First-principles data

triclinic Ti5Ni4P4 [P-1, no. 2], neutral missing Ti atom (v_Ti) (4-fold site), 26-atom simulation cell by r2SCAN meta-GGA -> mean outward shift of the defect site's first shell of neighbours 0.013 Å, largest shift of a host atom 0.047 Å
AlB2-type ScZn2 by PET-OMAD-S (machine-learned potential) -> lowest optical phonon at the zone centre (negative if imaginary) 116.0 cm⁻¹
tetragonal Sc5RuPd4 [P4/mmm, no. 123] by HSE06 hybrid DFT (remark: doubtful: it includes the strain energy of another functional's geometry) -> formation energy -1.0 eV per atom
AgAlO2 [P63/mmc], Nb substituting for Al, 1 in 8 by DSH -> computed gap between filled and empty levels 1.688 eV
Sr2CN2F2 [P-3m1], (11-20) surface, 4.0 Å film by HSE06 hybrid DFT -> computed smallest direct gap 4.064 eV
tetragonal Ti2Ge(0 0 1) surface [I4/mmm, no. 139], thickness t = 14.3 Å by LDA (VWN) -> computed band gap 0.0 eV
CsTiO6I [P312], (11-20) surface, 7.8 Å film by vdW-DF2 -> electron affinity 5.7 eV
Cs2ThBr5I [I4mm] by r2SCAN meta-GGA -> lattice constant a 8.097 Å, lattice constant c 11.60 Å
orthorhombic RhCo6Ni2Al3 [Fmmm, no. 69] by BEEF-vdW -> density of states within about 0.4 eV of the Fermi level 1.107 states/eV per atom, spin polarisation near the Fermi level -61.11 %, largest spin moment on one atom 1.538 μB
tetragonal Hf3Mn2Ir(1 1 0) surface [P4/mmm, no. 123], thickness t = 8.9 Å by HSE06 hybrid DFT -> density of states within about 0.2 eV of the Fermi level 0.301 states/eV per atom, spin polarisation near the Fermi level -38.54 %, largest spin moment on one atom 3.921 μB
trigonal In3PAs2 [P-3m1, no. 164], neutral missing P atom (v_P), 24-atom simulation cell by DFT (PBEsol) -> density of states within about 0.4 eV of the Fermi level 0.400 states/eV per atom
trigonal Rb2LiRhBr6(10-10) surface [P-3m1, no. 164], thickness t = 18.9 Å by TM -> electron affinity 3.5 eV
monoclinic ordered AgTe0.5S1.5 [Cc, no. 9] by DFT (PBEsol) -> volume 22 Å³ per atom; vs expt.: volume 22.90 Å³/atom (diffraction)
W4Mn3Cr5Ge2Si2 [Fmm2] by DFT (PBEsol) -> density of states within about 0.4 eV of the Fermi level 0.942 states/eV per atom, spin polarisation near the Fermi level -14.14 %, largest spin moment on one atom 0.668 μB, energy of mixing from W2Mn4GeSi and W2Cr4GeSi in the P4/mmm structure 10.10 meV/atom
tetragonal CaPdAuGa2(1 0 0) surface [P4/nmm, no. 129], thickness t = 6.3 Å by r2SCAN+rVV10 -> surface energy 1.2 J/m²
PbFCl-type europium(III) oxychloride [P4/nmm, no. 129], H replacing O (H_O), site fraction 1/8 by HSE06 hybrid DFT -> net spin moment of the cell 49 μB